First-principles data

B3LYP run on WMoSe2S2 (P3m1), 2 + 2 superlattice finished: calculated band-gap energy = 1.61 eV; vs experimental value: WMoSe2S2 (alloy, P63/mmc): optical gap = 1.74 eV (nanostructure, UV-Vis absorbance)
PBE run on orthorhombic Ti₂CoRuPt₂Cu₂ (Pmmm), (2,2) superlattice (remark: doubtful) finished: D(E) averaged from about 0.4 eV below to about 0.4 eV above EF = 0.484 states/eV per atom
LDA run on orthorhombic In₂GaAlP₄ (Pmm2) finished: effective mass of electrons = 0.13 mₑ
rVV10 run on WSeTe, free-standing 2D crystal, two monolayers stacked with a 180° twist, selenium above tungsten (remark: doubtful) finished: ionization potential = 4.17 eV
HSEsol run on cubic perovskite LaScO₃ finished: calculated band-gap energy = 4.12 eV; vs experimental value: LaScO3 (Pnma): band gap = 6.0 eV (onset of optical conductivity)
PBE run on Bi2SeTe2, sheet (remark: doubtful: it includes the strain energy of another functional's geometry) finished: E_form = -0.26 eV/atom
rSCAN run on monoclinic LiCuClBr (Pm), (1,1) superlattice (remark: doubtful) finished: hole eff. mass (directional harmonic avg.) = 1.257 mₑ
PW91 run on hexagonal BaLaAl₄ (P6/mmm) (remark: doubtful: it includes the strain energy of another functional's geometry) finished: E_form = -0.36 eV/atom
rev-vdW-DF2 run on MoWTe2Se2 (P3m1), 1 + 1 superlattice finished: ρ = 8.357 g cm⁻³, average nearest-neighbor distance = 2.615 Å, a-axis length = 3.424 Å, c-axis length = 13.56 Å, average distance from W to its 6 nearest neighbors = 2.647 Å, average distance from Mo to its 6 nearest neighbors = 2.641 Å
rVV10 run on InS, sheet finished: E_form = -0.55 eV/atom
PBE+D3(BJ) run on In₂TeSe, free-standing 2D crystal (remark: doubtful) finished: ionization potential = 5.29 eV
PBE+D3(BJ) run on TiSSe, sheet, two layers, turned 180°, Se over Se finished: D(E) averaged from about 0.2 eV below to about 0.2 eV above EF = 0.255 states/eV per atom, binding energy per unit area between the two layers = 0.478 J m-2